First-principles data

ordered MgSiP0.5Sb0.5As in C2, No. 5, -3% (001) biaxial strain by r2SCAN → longest P–neighbour distance in the first coordination sphere 2.518 angstrom, ε_⊥ (normal to the (001) plane) 2.407 %
Ca2CdSbBi in Cmc21, No. 36 by HSE06 → theoretical direct gap E_g,dir 0.679 eV
ordered CsO4I0.5Br0.5 in I-4m2, No. 119, +1% (001) biaxial strain by HLE16 → theoretical band gap 3.04 eV
B1 AlN, (001) in-plane biaxial strain of -3.6%, no out-of-plane cell relaxation by HISS → theoretical direct gap E_g,dir 9.418 eV; vs experiment: AlN (F-43m): smallest direct gap 5.93 eV (film, spectroscopic ellipsometry)
ErFe2Si2 in I4/mmm, No. 139, +1% (001) biaxial strain by SevenNet-l3i5 (machine-learned potential) → V/N 14.9 Å³ per atom
Mg3Cd3Se5Te in P3m1, No. 156 by HSE06 (remark: without LO-TO splitting) → top zone-centre optical mode 312 cm^-1
HfTa2Nb2 in C2/m by PBEsol (remark: without LO-TO splitting) → top zone-centre optical mode 159 cm^-1
Au2WS4 in I-42m, No. 121, same cell size and shape as Ag2WS4 by SG4 → theoretical direct gap E_g,dir 1.327 eV
ordered Hf0.5Zr1.5Au in P4mm, No. 99 by vdW-DF-cx → V/N 20.4 Å³ per atom
HfNi2Ge in P63/mmc, No. 194 by PBEsol → elastic stiffness constant C33 303.5 GPa, elastic stiffness constant C44 88.69 GPa, Poisson's ratio (Hill) 0.292, longitudinal acoustic velocity (polycrystalline average) 5.263 km/s, v_t (polycrystal) 2.855 km/s, θ_D from the mean sound velocity 395.0 K
Ca2Au3Si in R-3m, No. 166, same cell size and shape as Ca2Pd3Si by r2SCAN → lowest optical phonon frequency at Γ (imaginary shown as negative) 45.99 cm^-1
KBiSTe in R3m, No. 160 by HSE06 (remark: without LO-TO splitting) → top zone-centre optical mode 208 cm^-1
Ta2Se in P4/nmm, No. 129, (001) in-plane biaxial strain of +3%, no out-of-plane cell relaxation by rVV10 (remark: without LO-TO splitting) → top zone-centre optical mode 205 cm^-1
Ca2VO3 in Immm, -0.8% uniaxial strain along [010] by vdW-DF-cx → largest on-site spin moment 2.478 μ_B
ordered Hf0.5Ti1.5SiC3 in P3m1, No. 156 by HSE06 → electron effective mass m* 0.78 mₑ
LaSF in P4/nmm by B1WC → theoretical band gap 2.43 eV; vs experiment: band gap 2.8 eV (optical absorption edge)
RbSrIrH6 in F-43m by PBEsol (remark: doubtful) → hole eff. mass (directional harmonic avg.) 8.353 mₑ
CoSnSb in F-43m, No. 216 by N12 → ΔH_f -0.21 eV atom⁻¹
1T-TaSe2 in P-3m1, No. 164, +1.6% strain along [11-20], no Poisson relaxation by rVV10 → DOS within ~0.2 eV of E_F 0.586 states/eV per atom, mean carrier speed at the Fermi energy 4.689 10⁵ m/s, energy relative to the unstrained structure 2.368 meV per atom, uniaxial normal stress (compression negative) 1.923 GPa
Bi2Sb4O8Te in P-1, No. 2 by HSE06 → theoretical direct gap E_g,dir 2.415 eV
La3PAs2 in Immm, No. 71 by HSE06 → V/N 28.9 Å³ per atom
ordered BeZnSe0.5Te1.5 in Cm, No. 8 by PET-MAD-S 1.6 (machine-learned potential) → ΔH_f -0.61 eV atom⁻¹
ordered Mg0.2Zn0.8Se0.2Te0.8 in R3m, No. 160 by PET-OMat-S (machine-learned potential) (remark: without LO-TO splitting) → top zone-centre optical mode 285 cm^-1
PbCd3Te4 in Cm, No. 8 by HSE06 → theoretical direct gap E_g,dir 1.839 eV
L12 Fe3Ga in Pm-3m, -2% biaxial strain in the (001) plane by LAK → magnetic moment per atom 2.00 μB/atom
RbAgPtF6 in P312, No. 149 by PET-MAD-S 1.6+D3(BJ) (machine-learned potential) (remark: without LO-TO splitting) → top zone-centre optical mode 592 cm^-1
CuS in F-43m by HSE06 (remark: doubtful: it relaxed to a cell whose proportions differ from the given one's by over 8%) → theoretical band gap 0.00 eV
Au2PdSn in I-4m2, No. 119 by LDA → V/N 17.2 Å³ per atom
Ta4W in R-3m, -1.5% uniaxial strain along [11-20] by EAM (force field) → lowest optical phonon frequency at Γ (imaginary shown as negative) 112.7 cm^-1
ordered Rb1.5K0.5Te in P-4m2, No. 115 by HSE06 → D_calc 3.005 g/cm³, mean nearest-neighbour distance 3.661 angstrom, cell length a 5.992 angstrom, unit-cell edge length c 8.475 angstrom, ⟨d⟩ from the Te site to its 8 NNs 3.670 angstrom
MnSnN2 in I-42d, No. 122 by LDA (remark: not the ground state) → DOS within ~0.2 eV of E_F 0.228 states/eV per atom, spin polarization near E_F 51.80 %, largest on-site spin moment 4.164 μ_B
Cs5F4Br in C2/m, No. 12 by HSE06 (remark: without LO-TO splitting) → top zone-centre optical mode 193 cm^-1